DFT results

Within DFT (PBE), the neutral hydrogen interstitial (H_i) in Zn4S3O (P-43m) (32-atom cell, from the pure elements) is found to have a formation energy of 0.8 eV. Zn5S3Se2 (R3m) was studied in DFT (PBEsol), where its computed widest gap near the Fermi level equals 1.498 eV and its computed gap between filled and empty levels equals 1.498 eV. eta-Hf3N2 (R-3m) was studied in rev-vdW-DF2, where its density of states within about 0.2 eV of the Fermi level equals 0.269 states/eV per atom. A neutral vacant gallium site (VGa) in a sheet of NiGa2S4 (28-atom cell) was studied in DFT (PBE), where its computed gap between filled and empty levels equals 0.000 eV. An ultrathin sheet of Bi2SSeTe (R3m) (1 layer) was studied in HSE06@PBE, where its computed smallest direct gap equals 1.697 eV. A neutral vacant silicon site (VSi) (site 3 of 4) in IrPt2PdSi4 (Pm) (under +2% of biaxial strain in the (001) plane (on the ordered crystal's own axes), 32-atom cell) was studied in DFT (PBE), where its density of states within about 0.4 eV of the Fermi level equals 0.305 states/eV per atom. An ultrathin sheet of Mo2Se3Te was studied in r2SCAN meta-GGA, where its formation energy equals -0.6 eV per atom. BaGeO3 (P63/mmc) was studied in SevenNet-0 (machine-learned potential), where its volume equals 15 Å³ per atom. Within optB88-vdW, Fe2PdCo3Ni3 (P31m) is found to have a magnetic moment of 1.3 μB per atom. Within DFT (PBE), CaPbZrHfO6 (R3m) is found to have a hole mass (harmonic mean over directions) of 1.675 m_e. MgZnAl4O8 (F-43m) was studied in rigid-ion Morse (force field), where its bulk modulus equals 219 GPa. Antimony at the germanium position (SbGe) (site 6 of 9) in Ge3Si (P3m1) (1 in 27) was studied in DFT (PBEsol), where its substitution energy equals 0.8 eV. Chromium at the titanium position (CrTi) in TiIrO4 (P-421m) (1 in 4) was studied in DFT (PBEsol), where its density of states within about 0.4 eV of the Fermi level equals 0.396 states/eV per atom, its spin polarisation near the Fermi level equals 9.07 %, its net spin moment of the cell equals 1.531 μB and its largest spin moment on one atom equals 1.983 μB. In experiments on Al0.5In0.5N (alloy, wurtzite, P63mc), the optical gap is 2.56 eV (film, sputtered on sapphire, degenerate n-type 10^20-10^21 cm-3, Burstein-Moss shifted). Zinc at the aluminum position (ZnAl) (site 1 of 3) in InAlN2 (Cm) (1 in 9) was studied in DFT (PBE) (remark: doubtful: the moment doesn't fit the electron count, so bands are partly filled on this k-mesh), where its computed widest gap near the Fermi level equals 0.902 eV and its computed gap between filled and empty levels equals 0.000 eV. In the lab, Ag (Fm-3m) shows a mean surface energy of 1.13 J/m². The (0001) surface of 4H-Ag (P63/mmc) (16.5 Å film) was studied in EAM (force field), where its surface energy equals 0.6 J/m². When Sb (R-3m) is measured, the work function is 4.55 eV (polycrystal, preferred literature value). Within DFT (PBE), the (11-20) surface of rhombohedral Sb (R-3m) (4.4 Å film) is found to have a work function of 4.4 eV. Experimentally, bulk C (diamond, Fd-3m) has a band gap of 5.47 eV. A (10-11) slab of lonsdaleite (C) (P63/mmc) (8.7 Å film, hydrogen-capped) was studied in WC, where its computed band gap equals 2.5 eV. a Ba2AlAs(010) slab (Amm2) (10.2 Å film) was studied in DFT (PBE), where its density of states within about 0.2 eV of the Fermi level equals 0.901 states/eV per atom. Within PBE+D3, a neutral Na vacancy (10-fold site) in Ag3Na5O4 (I4/mmm) (24-atom cell) (remark: doubtful: the moment doesn't fit the electron count, so bands are partly filled on this k-mesh) is found to have a net spin moment of the cell of 0.678 μB and a largest spin moment on one atom of 0.249 μB. Within revPBE+D3, the (11-20) surface of InGaZnO4 (R3m) (8.3 Å film) (remark: doubtful: it includes the strain energy of another functional's geometry) is found to have a surface energy of 1.4 J/m². Sb2SeSI2 (Pmc21) was studied in DFT-LDA, where its computed band gap equals 1.2 eV. Within DFT (PBE), Fe2Co (Cmme) is found to have a lattice constant a of 2.842 Å, a lattice constant b of 4.028 Å, a lattice constant c of 12.10 Å, a density of 8.185 g/cm³, a mean distance to the nearest neighbour of 2.453 Å and a shortest distance between two atoms of 2.447 Å. Pd2TeS3 (Pc) was studied in rev-vdW-DF2, where its formation energy equals -0.3 eV per atom. ZnSiN2 (P3m1) was studied in DFT (PBEsol) (remark: without LO-TO splitting), where its highest zone-center phonon equals 1005 cm⁻¹.